Simulation summary

compound	space group	system	functional	remark	result	expt.
ThRu$_{4}$As$_{10}$P$_{2}$	Imm2, No. 44	-	r2SCAN	-	r2SCAN Boltzmann-transport lattice thermal conductivity κ$_{l}$ along the best-conducting direction at room temperature 5.30 W/m·K	-
TlInS$_{2}$	P6$_{3}$/mmc, No. 194	-	r2SCAN	-	cell volume per atom 24.2 A^3/atom	TlInS2 (R-3m): volume = 23.39 Å³/atom (diffraction)
Cs$_{6}$Ba$_{2}$Pd	P$\bar{3}$m1, No. 164	-	r2SCAN+rVV10, from the Fermi surface	-	⟨ω$_{p}$⟩ 2.33 eV	-
FeCr2Te4	C2/m	-	r2SCAN	-	theoretical band gap E$_{g}$ 0.00 eV	-
SiB$_{2}$S$_{3}$	Im$\bar{3}$, No. 204	-	a learned potential, Reuss's bound at 300 K, on a structure that the potential relaxed and DFT didn't	-	MLIP-predicted bulk modulus (Reuss average) at room temperature 30.2 GPa	-
CdAl$_{2}$GeP$_{4}$	I$\bar{4}$2m, No. 121	-	r2SCAN	-	formation enthalpy -0.45 eV per atom	-
CuTcO$_{4}$	I$\bar{4}$, No. 82	(123)-oriented surface	r2SCAN+U	-	surface formation energy 0.19 J/m^2	-
Y2HfO5	Cmcm	(100) surface	r2SCAN	-	surface formation energy 0.97 J/m^2	-
SrCa$_{3}$Al$_{6}$O$_{12}$	R3m, No. 160	-	r2SCAN, at 300 K with vibrations	-	V(300 K) from r2SCAN with phonon contributions 17.09 A^3/atom	-
Zr$_{6}$RuOs$_{2}$	I4/mcm, No. 140	(101)-oriented surface	r2SCAN	-	work function Φ 3.52 eV	-
Zr2AsTe	P63/mmc	-	r2SCAN	-	formation enthalpy -1.19 eV per atom	-
PoTe	P3$_{2}$21, No. 154	-	r2SCAN+rVV10	-	formation enthalpy -0.02 eV per atom	-
Y$_{2}$IrO$_{6}$	P2$_{1}$/c, No. 14	-	HSE06, on the structure from r2SCAN	-	clamped-ion dielectric permittivity ε(∞) 5.13	-
Cu$_{3}$Au$_{3}$Nb$_{2}$Se$_{8}$	R3m, No. 160	-	r2SCAN	-	magnetic moment per atom 0.00 μB per atom	-
Pr$_{2}$Sc$_{3}$S$_{6}$	C2/m, No. 12	-	r2SCAN+rVV10	-	formation enthalpy -2.27 eV per atom	-
Rb$_{8}$In$_{27}$Sb$_{19}$	P$\bar{4}$, No. 81	-	r2SCAN+rVV10	-	formation enthalpy -0.32 eV per atom	-
CuGaSi$_{2}$As$_{4}$	I$\bar{4}$, No. 82	-	TASK	-	theoretical band gap E$_{g}$ 1.06 eV	-
YScH	P6$_{3}$/mmc, No. 194	-	r2SCAN	the magnetic order is undecided	largest local moment 0.36 μB; μ_0M_s 0.14 T; absolute DOS spin polarization at E$_{F}$ 11 %	-
CrFeAl4	P4/mmm	-	r2SCAN	-	modulus of rigidity (G) 104 GPa; Young's modulus (Y) 245 GPa	-
PbLaGaTiO$_{6}$	R3, No. 146	-	r2SCANh	-	theoretical minimum direct band gap 4.05 eV; theoretical band gap with SOC 3.81 eV; crystallographic density D$_{x}$ 7.83 g/cc; energy above the lowest-energy combination of other phases 38 meV per atom	-
Na3Li2SrNbNiAs4	Pm	-	r2SCAN+rVV10	-	modulus of rigidity (G) 21 GPa; Young's modulus (Y) 49 GPa	-
LiPt$_{2}$Al$_{4}$	R$\bar{3}$m, No. 166	-	PBEsol	-	K$_{0}$ 136 GPa	-
MgTi$_{2}$C	P6$_{3}$/mmc, No. 194	-	PBEsol	-	cell volume per atom 15.2 A^3/atom	-
ZrCl$_{2}$	P6$_{3}$/mmc, No. 194	-	HSE06+D3	-	magnetic moment per atom 0.00 μB per atom	-
V2Mo3H	I-4m2	(001) surface	r2SCAN	-	surface formation energy 2.81 J/m^2	-
LiLa$_{2}$Mg$_{3}$	R$\bar{3}$m, No. 166	(01$\bar{1}$5)-oriented surface	r2SCAN	-	work function Φ 3.17 eV	-
α-NaVO$_{3}$	-	-	DD-r2SCANH	-	theoretical band gap E$_{g}$ 6.53 eV	band gap = 3.1 eV (powder, 295 K, diffuse reflectance)
Sc$_{2}$CuZn	Fm$\bar{3}$m, No. 225	(111)-oriented surface	r2SCAN+rVV10	-	surface formation energy 1.66 J/m^2	-
Li$_{2}$HoYMg$_{2}$W$_{2}$N$_{8}$	P1, No. 1	-	r2SCAN	-	modulus of rigidity (G) 28.7 GPa; Young's modulus (Y) 77.1 GPa	-
Ca$_{2}$(O$_{2}$)F$_{2}$	C2/c, No. 15	-	the Bethe-Salpeter equation for an X-ray absorption spectrum (on r2SCAN's bands)	-	O K-edge XANES first-peak cross section (BSE) 5.41 Mb	-
V$_{5}$Se$_{2}$S$_{6}$	C2/m, No. 12	-	r2SCAN	-	cell volume per atom 18.3 A^3/atom	-
GaCsSb4	No. 62	-	r2SCAN+rVV10	-	magnetic moment per atom 0.00 μB per atom	-